Calculated properties

## InGaPAs (#156), (112̄0)-plane biaxial strain: -0.5%
PBE results
theoretical E_g: 0.4 eV

## cubic KMnF₃
HSE06 results
theoretical E_g: 5.1 eV

## Li₃TaO₄ (#31), +0.5% [001] uniaxial strain
r2SCAN results
theoretical E_g: 6.0 eV
measured: unstrained Li3TaO4 (alloy, Fm-3m): band gap = 4.65 eV

## CrWN₂ (#164), +1% [0001] uniaxial strain
PBEsol results
remark: doubtful
theoretical E_g: 0.0 eV

## Pt₂Pd₃Ge₂Sn₃ (#156)
WC results
theoretical E_g: 0.0 eV

## CuCo₂S₄ (#227), under 10 GPa
r2SCAN results
theoretical E_g: 0.0 eV
measured: CuCo2S4 (Fd-3m) at ambient pressure: band gap = 0 eV (a metal, no gap)

## BiScAl₂O₆ (#14), same cell size and shape as LuScAl₂O₆
PBE0+D3(BJ) results
theoretical E_g: 3.8 eV

## SbGaAlP₃ (#44)
PBEsol results
theoretical E_g: 0.0 eV